Calculated properties

| Compound | Space group | System | Functional | Volume [A^3/atom] | expt. |
|---|---|---|---|---|---|
| AlAg$_{2}$LiF$_{6}$ | Fm$\bar{3}$m | - | MS0 | 11.3 | - |
| SrPdMnGe2 | F222 | - | PBEsol | 19.0 | - |
| ordered Mg$_{0.5}$Cd$_{0.25}$Zn$_{0.25}$O | R3m | - | PBEsol | 10.3 | - |
| GaBiF$_{6}$ | R$\bar{3}$ | - | SevenNet-l3i5 (machine-learned potential) | 16.4 | - |
| Cd$_{2}$K$_{2}$OSe$_{2}$ | C2/m | +3% isotropic strain within the (010) plane | HSE06 | 27.1 | - |
| KHO | Cmc2$_{1}$ | - | PBEsol+SOC | 13.2 | KHO (P21/c): volume = 14.04 Å³/atom (diffraction) |
| CuNa$_{2}$RbSe$_{2}$ | I4mm | - | r2SCAN | 30.2 | - |
| VSiC2 | R3m | - | PET-MAD-S 1.6 (machine-learned potential) | 10.9 | - |
| MgRbAsBr$_{6}$ | P312 | - | r2SCAN | 35.3 | - |
| Mo2W2Se7S | Cm | - | vdW-DF2 | 23.0 | - |
| Cu$_{3}$CaSi | I4mm | - | LDA | 15.4 | - |
| Al$_{5}$In$_{2}$P$_{3}$As$_{4}$ | R3m | - | r2SCAN | 23.3 | - |